Ti$_{2}$Au$_{2}$AlTl in P$\bar{4}$m2 by DFT-PBEsol => shear modulus (VRH average) 46.69 GPa, Hill-averaged Young's modulus 124.2 GPa, excess enthalpy over a mechanical mixture of F$\bar{4}$3m TiAuAl and F$\bar{4}$3m TiAuTl -5.364 meV/atom, Poisson's ratio (Hill) 0.330, polycrystalline longitudinal sound velocity 4.254 km s⁻¹, v$_{t}$ (polycrystal) 2.142 km s⁻¹
HZnOF in Pnma by DFT-r2SCAN => calculated widest gap in the density of states around E$_{F}$ 3.400 eV, calculated energy gap between occupied and unoccupied states 3.400 eV; vs experimental value: HZnOF (Pna21): optical gap = 3.6 eV (298 K, direct transition assumed, UV-Vis Tauc plot)
Sr$_{5}$Au$_{2}$Sn$_{5}$ in C2/m, neutral Va$_{\mathrm{Sr}}$ center (next to 1 Au, 8 Sn and 5 Sr), 36-atom cell by r2SCAN+SOC => density of states within about 0.4 eV of the Fermi energy 0.534 states/eV per atom
Ca$_{2}$Pd$_{6}$Sb$_{3}$ in P$\bar{6}$2m, (10$\bar{1}$0) facet, 6.6 Å film by DFT-r2SCAN => work function 3.87 eV
Mo$_{2}$S$_{2}$SeTe, sheet by DFT-HSE06 (remark: doubtful) => ionization potential (IP) 5.46 eV
ZnSnWO$_{6}$ in P$\bar{3}$1c by DFT-PBEsol => E$_{form}$ -1.83 eV/atom
BaGaGeH in P3m1, (11$\bar{2}$0) facet, 8.6 Å film by HISS+SOC => ionization potential (IP) 3.98 eV
HfAgGe$_{2}$ in P4/nmm by TASK => density of states within about 0.2 eV of the Fermi energy 0.361 states/eV per atom
CdHg$_{2}$Se$_{2}$Te in Cmc2$_{1}$, (100) facet, 13.2 Å film by HISS (remark: doubtful: it includes the strain energy of another functional's geometry) => γ$_{surf}$ 0.15 J/m²
YCuSi in P$\bar{6}$m2, neutral Cu$_{\mathrm{Y}}$ center, 36-atom cell by BEEF-vdW => density of states within about 0.4 eV of the Fermi energy 0.587 states/eV per atom
rock-salt GaN in Fm$\bar{3}$m, (110) facet, 7.5 Å film by DFT-HSE06 => calculated E$_{g}$^dir 0.465 eV; vs experimental value: bulk GaN (2H, P63mc): band gap = 3.44 eV (direct)
Rh4MnNiSe12 in P-1 by DFT-r2SCAN => density of states within about 0.4 eV of the Fermi energy 0.366 states/eV per atom, spin polarization near the Fermi level -11.74 %, highest spin moment of any atom 2.243 μB
InAl$_{2}$As$_{3}$ in Pmn2$_{1}$, (100) facet, 12.3 Å film by DFT (LDA) (remark: doubtful: it includes the strain energy of another functional's geometry) => γ$_{surf}$ 0.78 J/m²
Mg$_{2}$MnNi$_{3}$ in P6$_{3}$/mmc, (10$\bar{1}$0) facet, 8.4 Å film by DFT-HSE06 => magnetization M 0.92 μB per atom
L21 GdCu$_{2}$In by DFT-HSE06 (remark: doubtful: it includes the strain energy of another functional's geometry) => E$_{form}$ -0.35 eV/atom
SrCaAu$_{2}$Sn$_{2}$ in P$\bar{3}$m1, Eu$_{\mathrm{Sr}}$ center, 1 in 6 by DFT-r2SCAN => density of states within about 0.4 eV of the Fermi energy 0.510 states/eV per atom, spin polarization near the Fermi level 28.68 %, net spin magnetic moment per cell 7.102 μB, highest spin moment of any atom 6.929 μB
CoNiPt$_{2}$ in P$\bar{1}$ by EAM (force field) => B$_{0}$ 222 GPa
AuSn4Sb in C2/c by DFT-PBEsol => E$_{form}$ -0.04 eV/atom
KBa$_{2}$O$_{6}$I in R$\bar{3}$, Ca$_{\mathrm{K}}$ center, 1 in 4 by DFT-HSE06 => calculated widest gap in the density of states around E$_{F}$ 4.152 eV, calculated energy gap between occupied and unoccupied states 0.000 eV
M-YTaO$_{4}$ by DFT-r2SCAN => shear modulus (VRH average) 77.73 GPa, Hill-averaged Young's modulus 201.4 GPa, Poisson's ratio (Hill) 0.295, polycrystalline longitudinal sound velocity 5.970 km s⁻¹, v$_{t}$ (polycrystal) 3.217 km s⁻¹, Debye temperature (elastic) 463.1 K; vs experimental value: YTaO4 (P2/c): Young's modulus = 182 GPa (film, nanoindentation)
Cu$_{2}$HgGeSe$_{2}$Te$_{2}$ in C2 by HSE12 => density of states within about 0.4 eV of the Fermi energy 0.007 states/eV per atom
TlBr in P6$_{3}$/mmc, (11$\bar{2}$0) facet, 11.2 Å film by r2SCAN+rVV10+SOC => CBM depth below vacuum 3.28 eV
stannite Cu$_{2}$CdSiTe$_{4}$ in I$\bar{4}$2m, Sc$_{\mathrm{Cu}}$ center, 1 in 8 by DFT-r2SCAN (remark: doubtful: the moment doesn't fit the electron count, so bands are partly filled on this k-mesh) => net spin magnetic moment per cell 0.838 μB, highest spin moment of any atom 0.399 μB
BaCa2Mg9 in C2/m, Cd substituting for Mg (site 2 of 3), 1 in 27 by DFT-r2SCAN => density of states within about 0.4 eV of the Fermi energy 0.584 states/eV per atom